| formula | symmetry | case | method | volume [Å³ per atom] | expt. |
|---|---|---|---|---|---|
| titania | P42/nmc | - | revPBE | 10.6 | TiO2 (P42/mnm): volume 10.41 Å³/atom (diffraction) |
| calomel (dimercury dichloride) | - | -2% biaxial strain parallel to (100) | r2SCAN+D3(BJ) | 27.1 | unstrained HgCl (I4/mmm): volume 27.35 Å³/atom (diffraction) |
| CuPt-ordered InGaP2 | R3m | - | PBE | 23.8 | - |
| Al5 Co1 Cu1 | Cm | +1% biaxial strain parallel to (010) | PBEsol | 14.2 | - |